DFT results

At the DFT (LDA) level, defect chalcopyrite CdGa2Se4 shows a volume of 24 Å³ per atom. In experiments on it, the volume is 25.28 Å³/atom (diffraction). At the DFT-PBE level, orthorhombic SiSn [Imm2] shows a volume of 30 Å³ per atom. At the DFT-PBEsol level, tetragonal LaAlGe [I4_1md] (at 1.5 GPa) shows a volume of 22 Å³ per atom. In the lab, LaAlGe (I41md) at ambient pressure shows a volume of 23.23 Å³/atom (diffraction). According to DFT-PBEsol, tetragonal NbMoGe4 [P4/mmm] has a volume of 15 Å³ per atom. According to DFT-PBEsol, B2 ZnAu [Pm-3m] has a volume of 15 Å³ per atom. Experiment gives it a volume of 16.23 Å³/atom (diffraction). According to DFT-r2SCAN, NbSiAs [P4/nmm] (+1% biaxial strain in the (001) plane) has a volume of 16 Å³ per atom. Measurements on unstrained NbSiAs (P4/nmm) find a volume of 16.04 Å³/atom (diffraction). According to DFT-PBEsol, cubic Ti [Fm-3m] has a volume of 17 Å³ per atom. Experiment gives Ti (P63/mmc) a volume of 17.66 Å³/atom (diffraction). At the DFT-PBEsol level, tetragonal TiSnS4 [I-4] shows a volume of 25 Å³ per atom.